We ran r²SCAN on MnCo3 in Fm-3m and found that its total magnetic moment per atom is 2.27 μB per atom. As measured, Co0.75Mn0.25 (alloy, Fm-3m) has a saturation moment per atom of 0.5 μB (magnetisation). When Ba4Lu2O4(O2)3 in P-1 is calculated with HSE, the total magnetic moment per atom is 0.00 μB per atom. When Cu3V2O8 in R-3m is calculated with r2SCAN+U, the total magnetic moment per atom is 0.00 μB per atom. When BeBr2 in Pbcm is calculated with rev-vdW-DF2, the total magnetic moment per atom is 0.00 μB per atom. When CaFeRuO4 in P21/c is calculated with r2SCAN+U, the total magnetic moment per atom is 0.00 μB per atom. We ran r2SCAN+rVV10 on SnGeO in R-3m and found that its total magnetic moment per atom is 0.00 μB per atom. We ran r²SCAN on SrBi2NiSe5 in P-1 and found that its total magnetic moment per atom is 0.00 μB per atom. When MoMn3C2 in P-3m1 is calculated with r²SCAN, the total magnetic moment per atom is 1.43 μB per atom. We ran r2SCAN+rVV10 on Sn3Se7 in P-3m1 and found that its total magnetic moment per atom is 0.00 μB per atom. We ran r²SCAN on V2HF3 in Amm2 and found that its total magnetic moment per atom is 0.00 μB per atom. When YFeScCrN4 in P21/m is calculated with r²SCAN, the total magnetic moment per atom is 0.00 μB per atom. We ran r²SCAN on Fe3N in P4mm and found that its total magnetic moment per atom is 0.00 μB per atom. Experiment gives Fe3N (ε, P6322) a saturation moment per atom of 1.5 μB. When Ca3Co2O5 in C2/m is calculated with r2SCAN+U, the total magnetic moment per atom is 0.00 μB per atom. When Co2AlGe in P-6m2 is calculated with r²SCAN, the total magnetic moment per atom is 0.00 μB per atom. When Sc2ZrTaN5 in Cmcm is calculated with r²SCAN, the total magnetic moment per atom is 0.00 μB per atom. When Hg2ZnS3 in P1 is calculated with r2SCAN+rVV10, the total magnetic moment per atom is 0.00 μB per atom.